With HSE06, we obtain for tetragonal La₂O₅Se₂Zr₂ (space group I4/mmm) (external pressure of 6 GPa) a calculated minimum direct energy gap of 2.564 eV.
With TASK, we obtain for orthorhombic MgCdZn₂Se₄ (magnesium cadmium zinc selenide) (space group Pmm2) a calculated minimum direct energy gap of 2.843 eV.
Calculations on monoclinic AlNbO₄ (space group C2/m) with revPBE0 yield a calculated minimum direct energy gap of 6.143 eV.
Calculations on hexagonal BMg₃N₃ ((0001) plane strained biaxially by +1.5%, remaining dimensions unchanged) with r2SCAN+rVV10 yield a calculated minimum direct energy gap of 1.643 eV.
With HSE06, we obtain for cubic LaInF₆ (lanthanum indium fluoride) (space group Fm-3m) a calculated minimum direct energy gap of 8.361 eV, a hole eff. mass (directional harmonic avg.) of 1.172 mₑ, a Voigt–Reuss–Hill shear modulus of 26.64 GPa, a Hill-averaged Young's modulus of 71.45 GPa, a C11 of 188.1 GPa and a C12 of 18.17 GPa.
Calculations on Pb3Se2Te (space group P-3m1) with B3LYP+SOC yield a calculated minimum direct energy gap of 0.537 eV.
With GW (G0W0 from HSE06), we obtain for monoclinic BrHIK (space group Pm) a calculated minimum direct energy gap of 6.532 eV.
With LDA, we obtain for tetragonal GeO₂ (space group I-4) a calculated minimum direct energy gap of 3.564 eV. In the lab, GeO2 (rutile, P42/mnm) shows a band gap of 4.68 eV (10 K, optical absorption).